Computed values

HgZnSSe (Pmm2, no. 25); evGW0@r2SCAN; calculated smallest direct gap 0.949 eV
zinc-blende MgTe; GW (G₀W₀@r2SCAN); calculated smallest direct gap 4.015 eV [measured: band gap = 3.5 eV (quoted in the Experimental column of Table 1)]